Computed values

Task: estimate the MACE-MPA-0 (machine-learned potential) result for Ca3SiO (Pnma) (-0.75% uniaxial strain along [100]).
Answer: E(ε) − E(0) 0.403 meV per atom and applied uniaxial stress (σ > 0 for tension) -0.803 GPa

Q: What does MACE-MPA-0 (machine-learned potential) give for ordered Zn2PBr0.5Cl0.5 (I-4)?
A: The volume is 24 Å3/atom.

Q: What does r2SCAN+D3(BJ) give for ordered ReS1.5Se0.5 (R3m)?
A: The ΔE_f is -0.3 eV atom⁻¹.

Q: What does DFT (PBEsol) give for MnFe3 (Pmmn)?
A: The largest local magnetic moment (spin contribution) is 0.001 μB.

Task: estimate the PET-OMat-S (machine-learned potential) result for TaCoNiAl (F-43m) (remark: without LO-TO splitting).
Answer: highest optical phonon frequency at Γ 297 cm^-1

Q: What does PBEsol0 give for C14H24Ge2 (C2/m)?
A: The theoretical minimum direct band gap is 6.546 eV.

Q: What does DFT-LDA give for TaMoRuRh5 (Pmm2) (cell parameters taken from TaMoRuCo5)?
A: The theoretical band gap E_g is 0.0 eV.

As measured, SrRuO3 (Pnma) at ambient pressure has an ordered moment of 1.4 μB (for Ru, neutron powder diffraction).
Task: estimate the DFT (r2SCAN) result for tetragonal SRO (I4/mcm) (pressurized to 1.5 GPa).
Answer: N(E) within ~0.2 eV of E_F 0.244 states/eV per atom, spin polarization near the Fermi level -87.67 % and largest local magnetic moment (spin contribution) 1.426 μB